According to GGA-PBEsol, the (101̄0) hexagonal MgLi₅ surface in #189 (13.7 Å thick) has a workfunction of 2.99 eV. According to GGA-PBE, phosphorus incorporated on the oxygen sublattice (P_O) (site 2 of 3) in orthorhombic NaH₂AlCO₅ in #74 (substituted fraction x = 1/20) has a calculated largest gap near E_F of 2.437 eV and a calculated E_gap (HOMO-LUMO) of 0.632 eV. According to GGA-PBE, monoclinic scandium aluminate in #12 has a cell length a of 11.04 Å, a length of lattice vector b of 3.023 Å, a cell parameter along the c axis of 6.636 Å, a ρ of 3.733 g/cm^3, an average nearest-neighbour interatomic distance of 1.928 Å and an interaxial angle β in the conventional cell of 105.4 degrees. Measurements on ScAlO3 (perovskite, Pnma) find a density of 4.28 g/cm³. According to GGA-PBEsol, a neutral Na interstitial in thenardite (Na2SO4) in Fddd (42-atom cell, from the pure elements) has an energy of formation of 2.92 eV. According to r2SCAN meta-GGA, the (110) surface of half-Heusler ScNiSb in F-43m (19.2 Å film) has a valence band maximum below the vacuum level of 3.91 eV. At the GGA-PBEsol level, Mg3SiGe2N3P3 in P31m shows a mean atomic volume of 16.4 Å3/atom. According to GGA-PBE, a neutral indium monovacancy (V_In) (site 2 of 4) in monoclinic ordered In₀.₈Ga₀.₂P in #8 (30 atoms per supercell) (remark: doubtful) has a total magnetic moment per cell of 1 Bohr magnetons. At the DFT-LDA level, a neutral titanium-on-zirconium antisite defect (Ti_Zr) in orthorhombic TiZrN in #31 (24 atoms per supercell) shows an electronic DOS in a window of about ±0.4 eV centered on the Fermi energy of 0.569 states/eV per atom. At the GGA-PBE level, the (101̄0) hexagonal SiPb surface in #186 (3.8 Å thick) shows a valence band maximum below the vacuum level of 4.71 eV. According to PBE+D3(BJ), monoclinic TaZr₃Se₈ in #10 has a cell length a of 6.043 Å, a length of lattice vector b of 3.644 Å, a cell parameter along the c axis of 12.65 Å, a ρ of 6.476 g/cm^3, an average nearest-neighbour interatomic distance of 2.641 Å and an interaxial angle β in the conventional cell of 90.02 degrees. At the B3LYP level, La substituting for Sr in cubic SrTiO3 in Pm-3m (25% La) shows a calculated largest gap near E_F of 3.380 eV and a calculated E_gap (HOMO-LUMO) of 0.000 eV. Measurements on undoped SrTiO3 (Pm-3m) find a band gap of 3.2 eV (bulk). At the PET-OMAD-S (machine-learned potential) level, orthorhombic Sn₃Ge₃Se₃TeS₂ in #38 (remark: doubtful: the cell and its end members may not have kept one structure) shows a formation energy referenced to the Amm2 phases of SnGeSeTe and SnGeSeS of 6.906 meV per atom. At the PET-OMat-S (machine-learned potential) level, trigonal VTa₂C₃ in #164 shows a mean atomic volume of 10.5 Å3/atom. According to r2SCAN+rVV10, a 2D slab of hexagonal tantalum diselenide in #194 (1-layer) has a workfunction of 5.53 eV. When TaSe2 (P63/mmc) is measured, the work function is 5.5 eV (film, 4 layers, in-situ ultraviolet photoemission). According to MACE-MPA-0 (machine-learned potential), the (112̄0) rhombohedral MgPbSSe surface in #160 (4.0 Å thick) has a surface energy per unit area of 0.18 J m-2. According to r2SCAN+rVV10, a neutral tantalum monovacancy (V_Ta) in trigonal MoTaS₃Te in #156 (24 atoms per supercell) has an electronic DOS in a window of about ±0.4 eV centered on the Fermi energy of 0.357 states/eV per atom. According to optB86b-vdW, Au substituting for Ni in FeCoPdNi in Pmmm (25% Au) has an electronic DOS in a window of about ±0.4 eV centered on the Fermi energy of 0.852 states/eV per atom, a spin polarization near the Fermi level of -60.65 %, a total magnetic moment per cell of 21.7 Bohr magnetons and a largest local spin magnetic moment μ_spin of 2.887 Bohr magnetons. At the SevenNet-0 (machine-learned potential) level, a neutral phosphorus monovacancy (V_P) (site 3 of 4) in orthorhombic Mo₄WTaP₆ in #25 (24-atom host supercell, chemical potentials taken from the elemental phases) shows an energy of formation of 2.36 eV. According to TPSS, cubic Co₂Zr in #227 has an electronic DOS in a window of about ±0.4 eV centered on the Fermi energy of 1.218 states/eV per atom. According to PBE+D3(BJ), monoclinic AlGaZn₃N₄ in #9 has an electron effective mass m* of 0.21 mₑ. At the r2SCAN meta-GGA level, the (101̄0) hexagonal Al₅Mo surface in #182 (4.2 Å thick) shows an average nearest-neighbour interatomic distance of 2.623 Å, a slab thickness d between the centres of the outermost atoms of 2.942 Å and a shortest interatomic distance d_min of 2.592 Å. According to PBE+D3(BJ), the (101̄0) wurtzite lithium chloride surface (13.6 Å thick) has a valence band maximum below the vacuum level of 7.59 eV. At the GGA-PBEsol level, trigonal Cd₃Se₂Te in #156 shows a calculated E_gap (HOMO-LUMO) of 0.064 eV. According to PBE+D3(BJ), a 2D slab of monoclinic WTeSe in #6 (1-layer) has an E_form of -0.15 eV per atom. At the GGA-PBEsol level, the (001) α-cristobalite silicon dioxide surface in #92 (7.0 Å thick) shows a conduction band minimum below the vacuum level of 4.56 eV. As measured, SiO2 (amorphous) has an electron affinity of 0.9 eV (298 K). At the PET-OMAD-S (machine-learned potential) level, tetragonal NbTi₃ in #139 shows an E_form of 0.07 eV per atom. According to GGA-PBEsol, the (0001) surface of Zr3CN in R-3 (5.3 Å film) has a surface energy per unit area of 2.96 J m-2. According to GGA-PBE, the (001) surface of galena (lead sulphide) (11.9 Å thick) (remark: doubtful: it includes the strain energy of another functional's geometry) has a surface energy per unit area of 0.16 J m-2. At the DFT-LDA level, the (010) surface of TiNb2CN2 in Imm2 (8.7 Å film) (remark: doubtful: it includes the strain energy of another functional's geometry) shows a surface energy per unit area of 1.89 J m-2. At the r2SCAN meta-GGA level, MgSnSi2O6 in C2/c shows a calculated energy gap of 3.64 eV. According to GGA-PBE, a neutral arsenic interstitial (Asᵢ) in triclinic ordered Ga₀.₇₅Al₀.₂₅As in #1 (32-atom host supercell, chemical potentials taken from the elemental phases) has an energy of formation of 3.25 eV. At the GGA-PBE level, germanium incorporated on the gallium sublattice (Ge_Ga) in rhombohedral ordered Ga₀.₅Al₁.₅O₃ in #146 (substituted fraction x = 1/4) shows a total magnetic moment per cell of 0.999 Bohr magnetons and a largest local spin magnetic moment μ_spin of 0.331 Bohr magnetons.